First-principles data

- orthorhombic LaYAl₂O₆ (Imm2, No. 44), -1.6% uniaxial strain along [100]: r2SCAN energy relative to the unstrained cell 3.188 meV/atom, uniaxial stress, positive in tension -5.858 GPa
- C12H8Br2CuN4 (P-1): r²SCAN+D3(BJ) volume 11.7 Å³/atom; vs experiment: volume = 12.29 Å³/atom (298 K, diffraction)
- tetragonal TaAu₈ (I4/mmm, No. 139): TM density of states within about 0.2 eV of the Fermi level 0.398 states/eV per atom
- orthorhombic Ca₂SnSe₄ (Cmmm, No. 65): HLE17 hole mass (harmonic mean over directions) 0.541 m_e, median energy of the optical transitions 5.418 eV
- monoclinic C₁₄H₈S₂ (P2₁/c, No. 14), at 8 GPa: MACE-MPA-0+D3(BJ) (machine-learned potential) volume 8.6 Å³/atom
- orthorhombic CsAsS₃ (Immm, No. 71): M06-SX calculated smallest direct gap 2.995 eV
- tetragonal Ti₃Ir (P4/mmm, No. 123): HSE06 bulk modulus 182 GPa
- RuCu3Al4 (P4/mmm): BLYP density of states within about 0.2 eV of the Fermi level 0.353 states/eV per atom
- Hf3Co2Ru2Si5 (Pmm2), on the lattice of Hf3Co2Ni2Si5: r2SCAN density of states within about 0.4 eV of the Fermi level 0.412 states/eV per atom
- trigonal InGaAl₂N₄ (P3m1, No. 156): AK13 calculated band gap 1.89 eV
- Mn4Pd4Pt5 (I4/m): PET-OMat-S (machine-learned potential) elastic constant C44 82.76 GPa, Poisson's ratio (Hill average) 0.340, longitudinal speed of sound in a polycrystal 4.147 km/s, transverse speed of sound in a polycrystal 2.042 km/s, elastic Debye temperature 276.0 K
- monoclinic KScS₂ (C2, No. 5): PET-MAD-S 1.6 (machine-learned potential) volume 35.2 Å³/atom; vs experiment: KScS2 (R-3m): volume = 22.76 Å³/atom (292 K, diffraction)
- orthorhombic Hf₆Co₄Cu₅Au (Amm2, No. 38), at 12 GPa: r2SCAN density of states within about 0.4 eV of the Fermi level 0.665 states/eV per atom
- orthorhombic AuIn₂ (Pnma, No. 62), +1.6% biaxial strain in the (100) plane, other dimensions held: PBEsol calculated band gap 0.00 eV; vs experiment: unstrained AuIn2 (Fm-3m): band gap = 0 eV (a metal, no gap)
- YAg3Sb2 (P-3m1): SevenNet-0 (machine-learned potential) lowest optical phonon at the zone centre (negative if imaginary) 50.20 cm⁻¹
- cubic LaIr₃B (Pm3̄m, No. 221): PET-OMat-S (machine-learned potential) longitudinal speed of sound in a polycrystal 4.604 km/s, transverse speed of sound in a polycrystal 2.432 km/s, elastic Debye temperature 321.4 K